Computed values

PBEsol run on TiO2 (space group Pnma) finished: volume = 17 Å³ per atom [experiment: TiO2 (P42/mnm): volume 10.41 Å³/atom (diffraction)]
r²SCAN run on vacancy-ordered double perovskite rubidium hexaiodopalladate finished: energy of formation = -1.0 eV per atom
PBE run on W3TaN4 (space group Amm2, no. 38) finished: volume = 11 Å³ per atom
PBE run on KTiPCl (space group R3m), on the lattice of KTiPBr finished: density of states within about 0.2 eV of the Fermi level = 0.515 states/eV per atom, mean Fermi velocity = 0.884 10⁵ m/s, spin polarisation near the Fermi level = 97.99 %, largest spin moment on one atom = 0.777 μB
PBE run on YScGaN3 (space group P3m1), -3% biaxial strain in the (0001) plane finished: computed band gap = 0.7 eV
PBE run on delafossite CuYO2 (space group R-3m, no. 166), under uniaxial strain of -0.5% in the [0001] direction (remark: without LO-TO splitting) finished: top optical phonon = 656 cm⁻¹
PBEsol run on In5YN6 (space group P2/m, no. 10), cell parameters taken from YSc5N6 (remark: doubtful) finished: hole mass (harmonic mean over directions) = 0.414 m_e
HSE06 run on calcium bromide chloride (space group P2/m, no. 10), +1.2% biaxial strain parallel to (001) finished: computed smallest direct gap = 6.262 eV
PBE run on TiSnS4, sheet, +4.8% biaxial strain in its plane finished: energy relative to the unstrained cell = 39.54 meV/atom, mean in-plane stress, positive in tension = 3.217 N/m
PBE+U run on Co2SiO4 (space group P21/c) finished: lattice constant a = 6.058 Å, lattice constant b = 4.822 Å, lattice constant c = 10.37 Å, β of the conventional cell = 90.40 °
PBEsol run on wurtzite-derived β-copper gallium oxide (remark: without LO-TO splitting) finished: top optical phonon = 678 cm⁻¹ [experiment: CuGaO2 (rhombohedral delafossite, R-3m): highest zone-centre phonon 729 cm⁻¹ (Raman spectroscopy)]
rev-vdW-DF2 run on Sn8AuPd (space group C222, no. 21), -0.75% biaxial strain parallel to (001) finished: computed band gap = 0.0 eV